DFT results

[G0W0 from r²SCAN, plus r²SCAN's shift by spin-orbit coupling] ilmenite NaBiO3 [R-3], on the r2SCAN structure: calculated least direct gap = 3.20 eV
[PBE+D3] InKO6Te2 [No. 62]: volume = 16.2 Å³ per atom; vs experimental value: volume 16.01 Å³/atom (298 K, diffraction)